Calculated properties

Hf₂Ta₂CN₃ [#65], fixed Hf₂Zr₂CN₃ cell
functional: DFT (PBEsol)
DOS within ~0.2 eV of EF: 0.334 states/eV per atom

Y2Ni2GeSi [P-6m2]
functional: DFT-LDA
lowest Γ-point phonon frequency excluding acoustic modes (imaginary reported as negative): 69.46 cm-1

Rb₂ZnSiTe₄ [#121]
functional: DFT-LDA
remark: doubtful: it includes the strain energy of another functional's geometry
enthalpy of formation: -0.6 eV per atom

Zr₂CN₄ [#164]
functional: DFT-LDA
atomic volume: 12 Å³/atom

Ca₃BPO₃ [#194]
functional: PBEsol+D3(BJ)
remark: doubtful
direction-averaged hole mass mh (harmonic mean): 1.374 mₑ

Ba3In2O5Se [P4/mmm]
functional: mTASK
direction-averaged hole mass mh (harmonic mean): 1.080 mₑ

B1 SrO, ε_[110] = +0.5%, uniaxial
functional: r2SCAN meta-GGA
elastic strain energy: 0.171 meV/atom
applied uniaxial stress (σ > 0 for tension): 0.717 GPa

BaMnSb [#129]
functional: HSE06 hybrid DFT
remark: not the ground state
elastic modulus C13: 27.34 GPa
elastic modulus C33: 40.09 GPa
elastic modulus C44: 17.85 GPa
largest on-site spin moment: 4.437 μ_B
polycrystalline Poisson's ratio ν (Hill average): 0.272
polycrystalline P-wave velocity: 3.299 km s⁻¹

SrLaRh2N2 [P-4m2]
functional: HSE06 hybrid DFT
K0: 121 GPa

TaCu3 [Pm-3m]
functional: DFT (PBEsol)
DOS within ~0.2 eV of EF: 1.490 states/eV per atom
mean magnitude of the group velocity on the Fermi surface: 2.396 10⁵ m/s

InGa5As3Sb3 [P3m1], +2.4% biaxial strain in the (0001) plane
functional: r²SCAN50
atomic volume: 27 Å³/atom

Zr₆CuSn [#200]
functional: r2SCAN meta-GGA
enthalpy of formation: -0.2 eV per atom

Si3C [P-3m1]
functional: vdW-DF2
lowest Γ-point phonon frequency excluding acoustic modes (imaginary reported as negative): 100.3 cm-1

AsVO₄ [#141]
functional: DFT-LDA
electron effective mass m*: 0.71 mₑ

HgAlGaSe₂ [#12]
functional: SevenNet-0 (machine-learned potential)
remark: doubtful: it relaxed to a cell whose proportions differ from the given one's by over 8%
highest zone-center phonon frequency of the computed cell: 364.0 cm-1

Y₄NbV₃Si₄ [#121]
functional: DFT (PBEsol)
K0: 105 GPa

SnPd₂Cu [#225]
functional: HISS+SOC
computed electronic band gap: 0.0 eV

Ni2CuAgC8N8 [Amm2]
functional: rVV10
remark: doubtful
highest zone-center phonon frequency of the computed cell: 2232 cm-1

Ag₂ZnGeTe₄ [#121]
functional: DFT-LDA
atomic volume: 29 Å³/atom

ZrSe₃ [#11], under biaxial strain of +3% in the (001) plane, other dimensions fixed
functional: rVV10
lowest Γ-point phonon frequency excluding acoustic modes (imaginary reported as negative): 42.01 cm-1

Au₃AlGa₂O₆ [#12]
functional: MACE-MPA-0 (machine-learned potential)
lowest Γ-point phonon frequency excluding acoustic modes (imaginary reported as negative): 76.10 cm-1

HfPtSi [#216]
functional: PET-MAD-S 1.6+D3(BJ) (machine-learned potential)
atomic volume: 18 Å³/atom
observed: HfPtSi (Pnma): volume 15.91 Å³/atom (diffraction)

BaTa₂O₆ [#162], biaxially strained by -1.5% in the (112̄0) plane
functional: HISS
computed smallest valence-to-conduction band gap at the same k-point: 6.966 eV
observed: unstrained BaTa2O6 (tetragonal, P4/mbm): band gap 3.8 eV

Rb4AgH5 [R-3m]
functional: DFT (PBEsol)
electron effective mass m*: 0.40 mₑ

Ta₂NbMoS₈ [#25]
functional: r²SCAN+rVV10
enthalpy of formation: -1.2 eV per atom

Ti₆Ga₂As [#189]
functional: DFT (PBEsol)
lowest Γ-point phonon frequency excluding acoustic modes (imaginary reported as negative): 122.4 cm-1
ρab (phonon-limited, 300 K): 139.5 μΩ cm
phonon-limited electrical resistivity ρc at 300 K: 21.72 μΩ cm
electron-phonon coupling strength λ: 0.390
electron mean free path at 300 K: 3.297 nm

Ag₂GaInO₄ [#164]
functional: DFT (PBEsol)
lowest Γ-point phonon frequency excluding acoustic modes (imaginary reported as negative): 28.29 cm-1
average κL at 300 K: 12.95 W/(m K)
κph(300 K) perpendicular to the c axis: 11.10 W/(m K)
c-axis phonon thermal conductivity κph at T = 300 K: 16.65 W/(m K)
isotopically pure lattice thermal conductivity κ_pure at 300 K, averaged over x, y and z: 13.03 W/(m K)

LaRu₂SiAs [#107], biaxially strained by -1% in the (001) plane
functional: r2SCAN meta-GGA
lowest Γ-point phonon frequency excluding acoustic modes (imaginary reported as negative): 117.5 cm-1

InAlS2 [C2/c], on the lattice of InAlSe2
functional: DFT (PBEsol)
average distance from each atom to its closest neighbor: 2.462 Å
mean distance between the sulfur site and the 2 closest atoms: 2.295 Å

CdSnSiO5 [C2/c], -2.4% uniaxial strain along [001]
functional: r2SCAN meta-GGA
cell parameter a: 6.714 Å
lattice parameter b: 8.777 Å
length of lattice vector c: 7.096 Å
volumetric mass density: 5.878 g/cm³
average distance from each atom to its closest neighbor: 1.780 Å
longest Cd–X distance (X = first-shell neighbor): 2.447 Å

AlCu [#191], ε_[11̄00] = -2.4%, uniaxial
functional: DFT (PBEsol)
computed electronic band gap: 0.0 eV
observed: unstrained AlCu (body-centered orthorhombic): band gap 0 eV (metallic, no gap)

CdMg₄S₂Se₃ [#44]
functional: PET-MAD-S 1.6 (machine-learned potential)
remark: without LO-TO splitting
ω_max(Γ): 364 cm-1